First-principles data

GeLa4Te3 (#65) by r²SCAN+rVV10 => heat of formation -1.71 eV per atom
TcZn3Zr4 (#229) by r²SCAN => heat of formation -0.34 eV per atom
Ge4SSe3 (#2) by r²SCAN+D4 => heat of formation -0.23 eV per atom
Cl2NaO4Sb3 (#38) by r²SCAN+rVV10 => heat of formation -1.56 eV per atom
AuDyIn (#189) by PBEsol => heat of formation -0.81 eV per atom
potassium dicyanamide (#14) by r²SCAN => heat of formation -0.26 eV per atom
As2MgO6 (#162) by HSE06 => heat of formation -1.66 eV per atom
C5Y3 (#123) by r²SCAN => heat of formation -0.36 eV per atom
Br2Co2SeTe (#25) by r²SCAN+rVV10 => heat of formation -0.31 eV per atom
Al2GaP3 (#156) by r²SCAN => heat of formation -0.67 eV per atom
CdHg2Te3 (#44) by HSE06+D3 => heat of formation -0.28 eV per atom
Ni4Si4Zr3 (#71) by r²SCAN => heat of formation -0.91 eV per atom
3R-niobium(IV) selenide by rev-vdW-DF2 => heat of formation -0.87 eV per atom
C2PdTi3 (#194) by r²SCAN => heat of formation -0.86 eV per atom
KP2SbSe6 (#4) by r²SCAN+rVV10 => heat of formation -0.44 eV per atom
MgZr8 (I4/mmm) by r²SCAN => heat of formation 0.05 eV per atom
PdSr2 (#12) by r²SCAN+rVV10 => heat of formation -0.42 eV per atom
MgNa2S6Sn2 (#12) by HSE06 => heat of formation -0.94 eV per atom
CaHg2Te3 (Cc) by r²SCAN+rVV10 => heat of formation -0.60 eV per atom
BaMnGaF7 (C2/c) by r²SCAN+U => heat of formation -3.37 eV per atom
In2GeS4 (C2/m) by r²SCAN => heat of formation -0.55 eV per atom
Te4Ti (#124) by r²SCAN+rVV10 => heat of formation -0.47 eV per atom
Li5F2 (R-3m) by r²SCAN+rVV10 => heat of formation -1.76 eV per atom
Ba2CuGeSi2 (#69) by r²SCAN+rVV10 => heat of formation -0.55 eV per atom
CoSb2O6 (P-31m) by r²SCAN => heat of formation -1.42 eV per atom
Bi2MnZr6 (#189) by r²SCAN => heat of formation -0.34 eV per atom
ScAu2 (I4/mmm) by r²SCAN => heat of formation -0.87 eV per atom; vs observed: formation enthalpy = -250.2 kJ/mol (high-temperature direct synthesis calorimetry)
Cd2MgO3 (#63) by r²SCAN => heat of formation -1.75 eV per atom
Ca4Pd3 (C2/c), no spin by r²SCAN => heat of formation -0.63 eV per atom
Hf3O8Sn (#1) by r²SCAN+rVV10 => heat of formation -3.35 eV per atom
Pt3Tl (Pm-3m) by r²SCAN => heat of formation -0.05 eV per atom
Ga3LaO7Sr (#35) by r²SCAN => heat of formation -2.68 eV per atom